compound	symmetry	system	functional	remark	result	experimental value
Fe3Pt6NiAg2	C2/m	-	MACE-MPA-0 (machine-learned potential)	-	bulk modulus 196 GPa	-
monoclinic SbAs$_7$	Pm	neutral arsenic vacancy defect (site 4 of 7), 64-atom cell	PBE+D3(BJ)	doubtful	near-Fermi-level density of states (DOS, window half-width ≈ 0.4 eV) 0.189 states/eV per atom	-
tetragonal SnSi$_2$	I4$_1$/amd	(1 0 1) surface plane, 12.0 Å film, hydrogen-capped	PBE0	-	IP 5.0 eV	-
cubic ordered Sn$_{0.125}$Si$_{0.875}$	P$\bar{4}$3m	neutral silicon on the tin site, 32-atom cell	r²SCAN	-	calculated widest gap in the density of states around E$_F$ 0.568 eV; calculated electronic gap between occupied and empty levels 0.568 eV	-
monoclinic ordered W$_{0.4}$Mo$_{0.6}$	C2/m	(1 1 0) surface plane, 12.6 Å film	GGA-PBE	-	near-Fermi-level density of states (DOS, window half-width ≈ 0.2 eV) 0.801 states/eV per atom	-
CuZn	R-3m	(10-10) surface, 5.3 Å film	GGA-PBEsol	-	electron work function 4.4 eV	-
rhombohedral ordered Ge$_{0.7}$Si$_{0.3}$	R3m	-	r²SCAN	-	calculated widest gap in the density of states around E$_F$ 0.674 eV; calculated electronic gap between occupied and empty levels 0.674 eV	-
rhombohedral ZnSiN$_2$ (zinc silicon nitride)	R$\bar{3}$m	(11$\bar{2}$0) surface plane, 4.3 Å film	GGA-PBE	-	mean nearest-neighbour distance 1.937 angstrom; z$_{max}$ − z$_{min}$ of the slab's atomic positions 3.087 angstrom; minimum distance between any two atoms 1.836 angstrom	-
MoReS2Te2	Imm2	Cl substituting for S (next to 2 Mo and 1 Re), 1 in 8	GGA-PBEsol	-	substitutional energy 0.6 eV	-
rhombohedral Al$_3$GaInAs$_5$	R3m	(11$\bar{2}$0) surface plane, 4.1 Å film	GGA-PBE	-	calculated lowest direct bandgap 1.932 eV	-
trigonal TaC (tantalum carbide)	P3m1	neutral tantalum self-interstitial, 30-atom cell	WC	-	near-Fermi-level density of states (DOS, window half-width ≈ 0.4 eV) 0.386 states/eV per atom	-
CsCl-type AgSc	-	-	GGA-PBEsol	-	cell length a 3.381 angstrom; density ρ 6.566 g/cm³; mean nearest-neighbour distance 2.928 angstrom; minimum distance between any two atoms 2.928 angstrom	a = 3.412 Å (diffraction)